Simulation summary

According to PBEsol, LaPbSbO6 (space group P312) (+2% biaxial strain in the (11-20) plane) has a volume of 15 Å³ per atom.
According to HSE06, tetragonal intermetallic Sc₃RuAg₂ (space group P4/mmm) (+2% uniaxial deformation along [001]) has a volume of 19 Å³ per atom.
At the r2SCAN level, ilmenite-type MnNiO₃ shows a volume of 9 Å³ per atom.
According to AM05, monoclinic KTl₃F₄ (potassium thallium fluoride) (space group Pm) has a volume of 22 Å³ per atom.
According to HSE06, hexagonal intermetallic TiRu₂ (space group P6̄m2) has a volume of 14 Å³ per atom.
At the optB86b-vdW level, C15 NbCo2 (space group Fd-3m) shows a volume of 12 Å³ per atom. Experiment gives it a volume of 12.95 Å³/atom (diffraction).
According to r2SCAN, cubic intermetallic TaHfWMo (space group F4̄3m) has a volume of 17 Å³ per atom.
According to PBEsol, orthorhombic As1 Bi2 Sb5 Ti4 (space group Amm2) (-1.2% biaxial strain parallel to (010)) has a volume of 21 Å³ per atom.
At the HSE06+D3 level, triclinic Br1 Cl2 I3 Y2 (space group P1) shows a volume of 41 Å³ per atom.
At the Stillinger-Weber (force field) level, orthorhombic Cd3 Hg3 Se2 Te4 (space group C222) shows a volume of 32 Å³ per atom.
According to HSE06, tetragonal Sc₂CrN₃ (scandium chromium nitride) (space group I4/mmm) (remark: not the ground state) has a volume of 11 Å³ per atom.
According to BEEF-vdW, triclinic S3 Se3 V1 Zr2 (space group P1) has a volume of 25 Å³ per atom.